DFT results

Task: estimate the PET-OMat-S (machine-learned potential) result for orthorhombic AgCuS (copper silver sulfide) (Cmcm) (-1.5% biaxial strain in the (001) plane) (remark: without LO-TO splitting).
Answer: highest phonon wavenumber at q = 0 (without LO–TO splitting) 301 cm^-1

Q: What does LDA give for In6WO12 (R-3) (+3% biaxial strain in the (0001) plane)?
A: The orientationally averaged effective hole mass (harmonic average) is 4.180 m0.

Q: What does PBEsol+U give for a 2D sheet of CuF₂ (copper difluoride)?
A: The ionization potential is 8.85 eV.

Q: What does HSE03 give for ilmenite-type zinc metasilicate?
A: The computed energy gap is 5.60 eV.

Q: What does PET-OMat-S (machine-learned potential) give for rhombohedral P₂MnFeO₆ (R3m)?
A: The lowest zone-center optical phonon frequency (negative if imaginary) is -76.56 cm^-1.

Q: What does HSE06@PBE give for Mg3CdZn4O8 (Pm)?
A: The computed direct gap E_g,dir is 2.929 eV.

Task: estimate the PBE result for rhombohedral BiNa₂SbO₆ (R3) (+1% biaxial strain in the (0001) plane, other dimensions held).
Answer: computed energy gap 1.37 eV

Q: What does PBE give for alpha-calcium pentafluoroaluminate (C2/c) (+3% shear strain between [001] and [010])?
A: The computed energy gap is 7.13 eV.

Q: What does PBEsol give for tetragonal Zn₂PbPSb (P4mm)?
A: The computed energy gap is 0.00 eV.

Task: estimate the r²SCAN result for monoclinic Pd₂W₃Si₄ (C2/m).
Answer: V/N 14.3 A^3/atom

Q: What does LAK give for monoclinic ordered In₀.₇₅Ga₀.₂₅Te₀.₅Se₀.₅ (C2) (-0.8% uniaxial strain along [001])?
A: The computed direct gap E_g,dir is 1.296 eV.

Q: What does HSEsol give for Si2CGe (P-6m2)?
A: The computed energy gap is 0.00 eV.

Q: What does PBE0 give for rhombohedral ordered Sc₀.₆₂₅Al₀.₃₇₅N (R3̄m) (at 4 GPa)?
A: The computed direct gap E_g,dir is 3.410 eV.

Q: What does vdW-DF-cx give for Cu4Zn (P-6m2) (+1.8% shear strain between [0001] and [11-20])?
A: The DOS near E_F (about ±0.2 eV) is 0.297 states/eV per atom.

Q: What does HSE06 give for cubic AlB₃As₄ (P4̄3m) (-1.5% biaxial strain in the (001) plane)?
A: The computed direct gap E_g,dir is 1.457 eV.

Task: estimate the HSE06@PBE result for a 2D sheet of Ga₆Te₃SeS₂.
Answer: computed direct gap E_g,dir 2.248 eV

Task: estimate the PBE result for HfRhGe (P-62m) (-3% biaxial strain in the (0001) plane).
Answer: DOS near E_F (about ±0.2 eV) 0.503 states/eV per atom

Q: What does PBE give for a sheet of NbSSe (+1% biaxial strain in its plane) (remark: doubtful)?
A: The workfunction is 5.88 eV.

Task: estimate the PBE result for cubic Fe₄Mn₈B (Fd3̄m).
Answer: a-axis length 10.76 Å

Task: estimate the LDA result for tetragonal Cr₂LaKO₆ (P4/mmm).
Answer: computed energy gap 0.00 eV

Task: estimate the SCAN result for hexagonal SnFeMo (P6₃/mmc).
Answer: total magnetic moment per atom 0.00 Bohr magnetons per atom

Q: What does r²SCAN give for wurtzite BP (P63mc) (+3% uniaxial strain along [11-20])?
A: The computed direct gap E_g,dir is 2.489 eV.
When BP (F-43m) is measured, the smallest direct gap is 4.25 eV (film, photo- and electroreflectance).

Q: What does WC+SOC give for monoclinic ordered Sn₀.₆₂₅Ge₀.₃₇₅ (Cm) (Cm order with 38% unlike pairs)?
A: The DOS near E_F (about ±0.2 eV) is 0.122 states/eV per atom.

Q: What does r²SCAN give for rutile SnO2 (P42/mnm)?
A: The computed energy gap is 1.73 eV.
When it is measured, the band gap is 3.5 eV (rutile).